Computed values

formula, space group, case, observed, functional, remark, result
InAlO3, P63/mmc, "neutral In vacancy, 30-atom cell, from the pure elements", -, GGA-PBEsol, -, formation energy 8.84 eV
Rb2KScH6, Fm-3m, -, -, GGA-PBEsol, -, calculated band gap 2.78 eV
ordered In0.2Ga0.8P0.2As0.8, Cm, -, -, MACE-MPA-0 (machine-learned potential), -, bulk modulus 63 GPa
ordered Ta0.25Nb0.75As0.25P0.75, Cm, -, -, GGA-PBEsol, -, shortest distance between two atoms 2.494 Å
PtAu2Cu9, P-3m1, -, -, GGA-PBEsol, -, lattice constant a 5.222 Å; lattice constant c 6.387 Å; density 12.78 g/cm³; mean distance to the nearest neighbour 2.591 Å; shortest distance between two atoms 2.584 Å
IrPtCo2Ni4Si8, Cm, -, -, GGA-PBE, doubtful: it includes the strain energy of another functional's geometry, formation energy -0.54 eV/atom
t-ZrO2, -, -, volume 11.16 Å³/atom (diffraction), SevenNet-0 (machine-learned potential), -, volume 11.8 Å³/atom
ordered Zr0.5Ti0.5HfCN, P4/mmm, "neutral vacant hafnium site, 32-atom supercell, referenced to the pure elements", -, r²SCAN, -, formation energy 6.49 eV
(11-20)-oriented ordered Si0.5Ge0.25Sn0.25 surface, P3m1, "hydrogen-terminated film, 4.1 Å thick", -, r²SCAN, -, ionization energy 5.62 eV
In3P2As, I-4m2, -, -, HSE, -, calculated widest gap near the Fermi level 0.983 eV; calculated gap between filled and empty levels 0.983 eV
Sn3SiO8, P2/m, -, -, rigid-ion Morse (force field), -, bulk modulus 232 GPa
Y2InN3, P-3m1, "neutral antisite yttrium on the indium sublattice, 24-atom supercell, referenced to the pure elements", -, r²SCAN, -, formation energy -3.84 eV
(11-20)-oriented EuGe2-type BaSi2 surface, -, slab thickness = 10.2 Å, -, GGA-PBE, -, surface energy 0.43 J/m2
GaNbO4, C2/m, "(100) surface, 11.9 Å film", -, DFT-LDA, doubtful: it includes the strain energy of another functional's geometry, surface energy 1.44 J/m2
Ni2Cu, I4/mmm, -, -, GGA-PBEsol, -, net magnetic moment 0.32 μB/atom
(11-20)-oriented ordered In0.5Ga0.5N surface, P3m1, slab thickness = 10.0 Å, "In0.5Ga0.5N (alloy, wurtzite, P63mc): band gap 1.75 eV (film, 295 K, optical absorption)", HSE06@PBE, -, calculated band gap 1.74 eV
costibite (CoSbS), -, "(100) slab, slab thickness = 3.6 Å", -, GGA-PBEsol, -, electron affinity 4.60 eV
AlTaO4, C2/m, "(110) surface, 3.6 Å film", -, DFT-LDA, -, ionization energy 7.65 eV
LiGaSiO4, C2/m, "neutral vacant oxygen site (4-fold site), 28-atom supercell, referenced to the pure elements", -, r²SCAN, -, formation energy 5.67 eV
Zr2NbMn8Al, P3m1, -, -, SevenNet-0 (machine-learned potential), -, volume 13.6 Å³/atom
ZrCoH3, Cmcm, "(100) surface, 3.5 Å film", -, MACE-MPA-0 (machine-learned potential), -, surface energy 1.49 J/m2
(010)-oriented TiIrSi2 surface, P21/m, slab thickness = 4.0 Å, -, GGA-PBEsol, -, density of states within about 0.2 eV of the Fermi level 0.562 states/eV per atom
ordered Si1.5Ge1.5N4, R-3m, -, -, GGA-PBE, -, density 5.283 g/cm³; mean distance to the nearest neighbour 1.901 Å; lattice constant a 5.677 Å; lattice constant c 13.99 Å; mean distance from Si to its 4 nearest neighbours 1.902 Å; mean distance from Ge to its 4 nearest neighbours 1.922 Å
CuCrS2, R3m, biaxially strained by +3% in the (0001) plane, -, DFT-LDA, -, calculated gap between filled and empty levels 0.000 eV